Simulation summary

crystal; symmetry; system; theory; result; experimental value
beta-Ag3VO4; -; -; r²SCAN+rVV10; V/N 14.9 Å^3/atom; Ag3VO4 (C2/c): volume 14.58 Å³/atom (100 K, diffraction)
hafnium sulfide HfS3; P2_1/m, no. 11; -; HSE; calculated electronic band gap 1.99 eV; optical gap 1.95 eV (ZrSe3 type, diffuse reflectance spectroscopy)
Mn2Pt4P; I4/mmm; -; r²SCAN; formation energy -0.61 eV per atom; -
SrCu intermetallic; P6_3/mmc, no. 194; wavelength: 555, thickness: 10; GGA-PBEsol; "colour coordinate b* 16; metric chroma (C*) 17; α_sol (flat surface) 35 %; T_vis (daylight, 10 nm thick film) 55 %; hyperbolic bandwidth 0.00 eV; reflectivity difference ΔR between polarisations at λ = 555 nm 15 points"; -
NaBrCl4; P4/mbm, no. 127; -; r²SCAN; "density ρ 2.52 g/cm^3; E_compound − E_competing phases 104 meV per atom; E_coh per atom 1.92 eV per atom"; -
Li4MoO5; P-1; -; a learned potential, Reuss's bound at 300 K, on a structure that the potential relaxed and DFT didn't; K_R (300 K, MLIP) 72.3 GPa; -
Li3La intermetallic; Cmcm, no. 63; -; r²SCAN; "highest zone-centre vibrational wavenumber excluding the longitudinal-optical (LO) shift 317 cm-1; wavenumber of the softest optical phonon 33 cm-1; ν(La) for oscillation in unison with its own images 53 cm-1"; -
AsIO2F4; C2, no. 5; -; r²SCAN+D4; "electric field gradient V_zz at the I site -192.39 10²¹ V/m²; I quadrupolar asymmetry parameter η_Q 0.24; highest ν_NQR(¹²⁷I) 949.8 MHz"; -